Computed values

As measured, unstrained FeCl2 (hexagonal, R-3m) has an ordered moment of 4.4 μB (for Fe, neutron diffraction). When 1T-FeCl2 (space group P-3m1) (on the lattice of FeBr2) is calculated with PBE, the electronic density of states near the Fermi level (within about 0.2 eV) is 1.046 states/eV per atom, the average Fermi velocity is 1.163 10⁵ m/s, the spin polarization near the Fermi level is -100 % and the maximum site-projected spin moment is 3.560 μ_B.
When TaWC2 (space group P4/mmm) (+2.4% biaxial strain in the (001) plane) is calculated with SevenNet-l3i5 (machine-learned potential) (remark: without LO-TO splitting), the highest Γ-point phonon frequency is 461 1/cm.
We ran rev-vdW-DF2 on WMoSeTe3 (space group P3m1) and found that its cell parameter a is 3.474 Å, its lattice parameter c is 13.84 Å, its calculated density is 8.511 g/cm3, its mean NN distance is 2.674 Å, its shortest bond length from Mo to its first coordination sphere is 2.719 Å and its maximum first-shell bond length around molybdenum is 2.722 Å.
When La2VAlO6 (space group P4/mmm) is calculated with PBEsol, the mean atomic volume is 11.2 Å3/atom.
We ran PBE on SiPb (space group P6_3mc) (lattice parameters set to SiIn values) and found that its electronic density of states near the Fermi level (within about 0.2 eV) is 0.276 states/eV per atom and its average Fermi velocity is 4.979 10⁵ m/s.
When a two-dimensional crystal of WNbS3Se (uniaxially strained in-plane by +1.5%, normal to a shortest lattice vector) is calculated with PBE, the transverse in-plane strain ε_trans is -0.361 %.
As measured, Au (Fm-3m) has a bulk modulus of 173 GPa (fcc, 293 K, adiabatic, from elastic moduli). When face-centered cubic Au is calculated with LAK, the bulk modulus K is 101 GPa.
When GaBAsSb (space group R3m) (lattice parameters set to InBAsSb values) is calculated with PET-OMAD-S (machine-learned potential) (remark: without LO-TO splitting), the highest Γ-point phonon frequency is 516 1/cm.
When Y2Si2O7 (C2/m) is measured, a = 6.873, b = 8.97, c = 4.718 Å (298 K, on the paper's own axes). When unstrained Y2Si2O7 (keiviite, monoclinic, thortveitite group, C2/m) is measured, the density is 4.05 g/cm³. We ran PBE on thortveitite-type Y2Si2O7 ([001] axis strained uniaxially by -0.5%) and found that its cell parameter a is 6.926 Å, its lattice parameter b is 9.083 Å, its lattice parameter c is 4.757 Å, its calculated density is 3.925 g/cm3, its mean NN distance is 1.755 Å and its shortest bond length from Si to its first coordination sphere is 1.638 Å.
When NiCu5 (space group C2/m) (under biaxial strain of +2% in the (001) plane) is calculated with LDA, the mean atomic volume is 11.0 Å3/atom.
When VCuI2F (space group C2/m) is calculated with PBEsol, the formation energy is -0.77 eV per atom.
We ran PBE+D3(BJ) on SnPtS4 (space group P2/m) and found that its shortest bond length from Pt to its first coordination sphere is 2.405 Å and its maximum first-shell bond length around platinum is 2.406 Å.
We ran PBE on Ta2MoOs (space group Fm-3m) and found that its electronic density of states near the Fermi level (within about 0.2 eV) is 0.269 states/eV per atom and its average Fermi velocity is 5.212 10⁵ m/s.
When HfZrNb2O8 (space group P-4m2) (under biaxial strain of -2% in the (001) plane) is calculated with PBE, the mean atomic volume is 10.7 Å3/atom.
We ran rigid-ion Morse (force field) on MgCoTi2O6 (space group R3) ([1-100] axis strained uniaxially by +1.2%) and found that its strain-induced change in total energy is 1.158 meV atom⁻¹ and its applied uniaxial stress (σ > 0 for tension) is 2.905 GPa.
Measurements on Al2O3 (phase not stated) find a formation enthalpy of -1630 kJ/mol, or -3.38 eV/atom (298 K). When Al2O3 (space group R3m) is calculated with PBE, the formation energy is -2.89 eV per atom.
We ran LDA on Ga2AsBr (space group R3m) and found that its mean atomic volume is 26.1 Å3/atom.
When PbSi3Ge4 (space group P3m1) is calculated with PBE, the formation energy is 0.15 eV per atom.
When In2NbSbO8 (space group Cm) is calculated with PBEsol, the Hill shear modulus is 35.70 GPa, the VRH-averaged elastic modulus E is 99.38 GPa, the Voigt-Reuss-Hill Poisson ratio ν_VRH is 0.392, the polycrystalline longitudinal sound velocity is 6.006 km s⁻¹ and the transverse acoustic velocity vT in polycrystalline form is 2.533 km s⁻¹.
As measured, TiN (Fm-3m) has a shear modulus of 176.2 GPa, a Young's modulus of 450 GPa (298 K), a C11 of 625 GPa (cubic) and a C12 of 165 GPa (cubic). When rock salt TiN is calculated with PBE, the electronic density of states near the Fermi level (within about 0.2 eV) is 0.423 states/eV per atom, the average Fermi velocity is 7.068 10⁵ m/s, the Hill shear modulus is 183.1 GPa, the VRH-averaged elastic modulus E is 451.1 GPa, the single-crystal elastic constant C11 is 581.1 GPa and the single-crystal elastic constant C12 is 130.4 GPa.
When Sr2NbSnO6 (space group P4/mmm) is calculated with r²SCAN, the electronic density of states near the Fermi level (within about 0.2 eV) is 0.354 states/eV per atom.
We ran r²SCAN on MoVS4 (space group P-6m2) and found that its electronic density of states near the Fermi level (within about 0.2 eV) is 0.122 states/eV per atom, its spin polarization near the Fermi level is -57.42 % and its maximum site-projected spin moment is 0.998 μ_B.
We ran MEAM (force field) on MnFe2Co8Ni (space group Cmm2) and found that its lowest zone-centre optic mode frequency (negative when imaginary) is 137.2 1/cm.
When KRbCd2O3 (space group R-3m) (under an applied pressure of 3 GPa) is calculated with PBE, the cell parameter a is 6.534 Å, the lattice parameter c is 13.49 Å, the calculated density is 3.969 g/cm3 and the mean NN distance is 2.364 Å.
Experiment gives GaN (F-43m) a band gap of 3.3 eV (cubic). We ran RPBE+D4 on zinc-blende GaN (space group F-43m) and found that its calculated lowest direct bandgap is 1.869 eV.
When PbSi5C6 (space group P3m1) is calculated with PET-OMAD-S+D3(BJ) (machine-learned potential), the bulk modulus K is 196 GPa.
We ran PBEsol on Y2Ni2BiSb (space group R3m) (under biaxial strain of +1.5% in the (0001) plane) and found that its mean atomic volume is 21.5 Å3/atom.
When a sheet of GaSe is calculated with HSE06@PBE, the ionization energy is 6.29 eV.
We ran LDA on Ga3AsSb2 (space group Imm2) and found that its mean atomic volume is 26.2 Å3/atom.
Experiment gives Y2Mn2O7 (Fd-3m) a volume of 11.06 Å³/atom (298 K, diffraction). When Y2Mn2O7 (space group Fd-3m) is calculated with SevenNet-0 (machine-learned potential), the mean atomic volume is 11.5 Å3/atom.
When AgCu (space group P3m1) (-2.25% biaxial strain in the (11-20) plane, other dimensions held) is calculated with PBEsol, the calculated band gap Eg is 0.00 eV.
We ran PBE+D3(BJ) on NbSSe (space group P-3m1) and found that its calculated density is 5.658 g/cm3, its mean NN distance is 2.505 Å, its cell parameter a is 3.367 Å, its lattice parameter c is 12.19 Å and its mean Nb-site bond distance (CN = 6) is 2.530 Å.